At the r2SCAN level, Ge: germanium with 2 C and 1 N added, and 4 Ge removed, in charge state −1, structure bba711 shows an energy change from the start of -0.74 eV.
According to r2SCAN, Si: the Si(001) surface with 1 C, 1 Si, 1 Sn and 2 H added, structure cb857a has an energy change from the start of -0.46 eV.
According to VASP (vdW-DF2), CH₃(CN) has a lattice energy of 56.8 kJ mol⁻¹, a molar vol. of 38.1 cm³/mol and a density of 1.08 g/cc.
At the DFT code (r²SCAN, Freysoldt) level, an isolated Ga impurity in Y₂O₃ at Δμ(O) = −2 eV shows a trap depth of the first electron of 0.206 eV, an optical trap depth of the first electron of 1.55 eV, an effective U of -0.644 eV and an E_binding of 0.000 eV.
At the r2SCAN level, Ba₃Dy₄O₉ in R3, rhombohedral shows a density of 7.36 g/cc.
According to r²SCAN+rVV10, the (111) surface plane of Hf₂GaSb₃ in P4̄m2, tetragonal has a surface energy per unit area of 1.28 J/m².
According to HSE06, rocksalt RbI in Fm3̄m, cubic has a calculated smallest direct band-gap energy E_g,dir of 4.93 eV. In the lab, RbI (Fm-3m) shows a band gap of 6.1 eV (rocksalt).
At the r²SCAN+U level, NaMoSbO₆ in Ima2, orthorhombic shows a mean atomic volume of 15.2 Å³ per atom.
At the r2SCAN level, ScNbO₄ in I4₁/a, tetragonal shows a Wulff-averaged surface energy of 0.91 J/m², a proportion of the equilibrium particle surface occupied by the dominant facet type of 75 %, an equilibrium morphology flatness of 1, an elongation of the equilibrium morphology of 2.14, a Wulff shape sphericity Ψ of 0.81 and an energy of formation for a particle 5 nanometres in size of -3.222 eV atom⁻¹.
According to r2SCAN, the (111) surface plane of LiPtAl₂ in Fm3̄m, cubic has a surface energy per unit area of 1.27 J/m².
According to HSE06+D3, Tl₂PdSe₂ in Pbam, orthorhombic has a mean atomic volume of 24.4 Å³ per atom.
At the r2SCAN level, nickeline (NiAs) in P6₃/mmc, hexagonal shows a density of 7.87 g/cc, a cohesive energy of 4.05 eV atom⁻¹ and a density of states at the Fermi level of 0.46 per eV per atom. Measurements on it find a density of 7.78 g/cm³.
At the HSE06 with PBEsol spin-orbit shift level, 10^19.85 cm⁻³ Mg-doped CuAlO₂ from growth at 1080 °C, Cu share 1 and anion share 0.85 shows an acceptor binding energy of 0.541 eV.
According to r²SCAN+rVV10, NaSbClF5 in P1 has an electron effective mass of 0.95 m_e.
According to r2SCAN, LiCd₇PdRh₁₅O₃₂ in Cm, monoclinic has a density of 7.27 g/cc, a formation energy with respect to competing phases of 9 meV per atom and a cohesive energy of 4.35 eV atom⁻¹.
According to r²SCAN-D4, Mg(fluoropyrazine)[Pt(CN)4] at +0.9% strain has a BE of SO₂ of 67.3 kJ mol⁻¹, a BE of CO₂ of 38.8 kJ mol⁻¹, a density of 1.73 g/cc and a largest free sphere diameter of 4.1 Å.
According to r²SCAN+rVV10, SrHf(BO3)2 in R-3 has a magnetic moment of 0.00 μ_B/atom.
According to a hybrid's calculation of manganese's light (HSE06 ΔSCF on r²SCAN+U's structure, scaled to measurement), calcite CaCO3 in R-3c has a luminescence energy of divalent manganese of 2.03 eV.
According to r2SCAN, ZrP2 in Pnma has a density of 5.03 g/cc, a cohesive energy of 5.24 eV atom⁻¹ and a density of states at the Fermi level of 0.13 per eV per atom. In experiments on it, the density is 5.098 g/cm³ (X-ray).
At the r²SCAN+D4 level, SiNF in R3̄m, rhombohedral shows a magnetic moment of 0.00 μ_B/atom.
At the rev-vdW-DF2 level, Zn3WCl12 in P-31m shows a mean atomic volume of 23.2 Å³ per atom.
According to r2SCAN, Mg₃Zn₄Ge₄TeO₁₈ in P3, trigonal has a formation energy of -1.94 eV atom⁻¹.
At the r2SCAN level, CsZnInF₆ in Imma, orthorhombic shows a mean atomic volume of 17.2 Å³ per atom.
According to r2SCAN, LaNiGaGe₂ in Imm2, orthorhombic has a density of 7.32 g/cc, a cohesive energy of 4.51 eV atom⁻¹ and a density of states at the Fermi level of 0.344 per eV per atom.
At the r²SCAN+rVV10 level, Ag₃NbSe₄ in P4̄3m, cubic shows a density of 5.29 g/cc, a formation energy with respect to competing phases of 23 meV per atom and a cohesive energy of 3.82 eV atom⁻¹.
At the G0W0 from r²SCAN level, perovskite CsCaH3 in Pm-3m (start: r²SCAN) shows a minimum direct G0W0 band gap (r2SCAN starting point) of 5.90 eV and an offset of the smallest direct gap above the band gap in G0W0 starting from r2SCAN of 0.00 eV.
According to PET-MAD, by classical dynamics, YZrF₇ in P2₁, monoclinic (element: F, temperature: 800, vacancies: 0) (remark: an upper limit) has a log10 of the F tracer diffusivity (or its upper bound) at 800 K in the defect-free crystal from universal MLIP molecular dynamics of -8.09 cm²/s and a log10 of the F-ion conductivity (or its upper bound) at 800 K in the defect-free crystal from MD with a universal machine-learning potential of -3.02 S/cm.
At the HSE (25% exact exchange, 33% in cubic BN) defect energies in mass action level, diamond (C), doped with 10^19.65 cm⁻³ B, grown at 1700 °C (remark: an upper limit) shows a log10 of the compensating charge concentration in cm⁻³ of 12.
At the r2SCAN level, PbZrW₂S₆ in P6₃/m, hexagonal shows a formation energy with respect to competing phases of 60 meV per atom.
According to r2SCAN, SrCa₂Bi₂ in P3̄m1, trigonal has a density of 5.09 g/cc, a formation energy with respect to competing phases of -22 meV per atom and a cohesive energy of 3.20 eV atom⁻¹.
At the DFT code (r²SCAN) level, Cu2O, doped with 10^16.6 cm⁻³ Mg, grown at 880 °C with anion share 1 shows an acceptor binding energy of 0.145 eV.
At the LDA level, RbNaHfF6 in P-1 shows a density of 5.54 g/cc.